* MnCr2O8 (space group P-3): r2SCAN+U+rVV10 bulk modulus K 31 GPa
* CaTiC (space group P-3m1, trigonal): r²SCAN mass per unit volume 3.06 g/cm^3, E_compound − E_competing phases 471 meV/atom, cohesion energy 4.98 eV atom⁻¹, N(EF) 0.52 per eV per atom
* 3C-SiC: diffusion Monte Carlo on cohesion (with LDA's fixed nodes) E_coh (DMC) 6.49 eV atom⁻¹; vs experimental value: cohesive energy 6.15 eV per atom (zincblende)
* Zn2SnO3(CO3) (space group P21/m, monoclinic): r2SCAN+rVV10 heat of formation -1.67 eV atom⁻¹
* Li3In3Sn5 (space group R3m, rhombohedral): r2SCAN+rVV10 magnetic moment per atom 0.00 μ_B/atom
* Co2Mn3O8 (space group Pmn21, orthorhombic): r2SCAN+U shear modulus 68 GPa, E 180 GPa
* TiCr2In (space group P4/nmm, tetragonal): r²SCAN heat of formation 0.00 eV atom⁻¹
* Sr2CaAlWN5 (space group P-1, triclinic): r²SCAN average volume per atom 16.1 A^3/atom
* zinc-blende BeS (space group F-43m): r²SCAN average volume per atom 14.4 A^3/atom
* Mo5NiP2 (space group C2, monoclinic): r2SCAN+rVV10 average volume per atom 13.8 A^3/atom
* YWN3 (space group R3c, rhombohedral): HSE calculated bandgap 2.51 eV
* AuInHfF6 (space group P-1, triclinic): r²SCAN mass per unit volume 7.75 g/cm^3, E_compound − E_competing phases 43 meV/atom, cohesion energy 5.02 eV atom⁻¹, N(EF) 0.05 per eV per atom
* Y5Si2 (space group P21/m): r²SCAN average volume per atom 28.2 A^3/atom
* AgFeO(SeO3) (space group Pbca, orthorhombic): r2SCAN+U+rVV10 average volume per atom 12.7 A^3/atom
* VSBr (space group P21/m, monoclinic): HSE calculated bandgap 1.31 eV
* Li2FeN2 (space group Ibam, orthorhombic), (121) surface: GGA-PBEsol specific surface energy 0.85 J/m²
* Zn2OS (space group P21), no spin: r2SCAN+rVV10 heat of formation -1.25 eV atom⁻¹
* Ga2SnTe (space group R3m, rhombohedral), (11-20) surface: r2SCAN+rVV10 specific surface energy 0.52 J/m²
* CoF3 (space group I41/a): r2SCAN+U average volume per atom 16.6 A^3/atom; vs experimental value: CoF3 (R-3c): volume 12.09 Å³/atom (diffraction)
* Ge3WN4 (space group P-1, triclinic): r²SCAN heat of formation -0.25 eV atom⁻¹
* LiTlGe7 (space group P-43m, cubic), start: HSE06: G0W0 from HSE06 with spin-orbit coupling energy margin of the class assignment at the G0W0 level 0.55 eV, signed inversion gap at the G0W0 level (negative when bands are inverted) -1.07 eV, lasting inversion energy from one-shot GW -0.55 eV
* Sn2O(SeO3) (space group C2/m): r2SCAN+rVV10 magnetic moment per atom 0.00 μ_B/atom
* Fe7Sb10O18Br8 (space group P-1, triclinic): r2SCAN+U+rVV10 (remark: the magnetic order is undecided) maximum local magnetic moment 3.43 μ_B, magnetization 0.17 T, E(lowest non-FM order) − E(FM) -3 meV per magnetic atom
* V9Si8O23F4 (space group P-1, triclinic): r2SCAN+rVV10 magnetic moment per atom 0.00 μ_B/atom